First-principles data

Calculations on rhombohedral rubidium fluoroborate in R3m with r2SCAN meta-GGA yield an average volume per atom of 15.7 Å³ per atom. Experiment gives RbBF4 (Pnma) a volume of 15.61 Å³/atom (diffraction).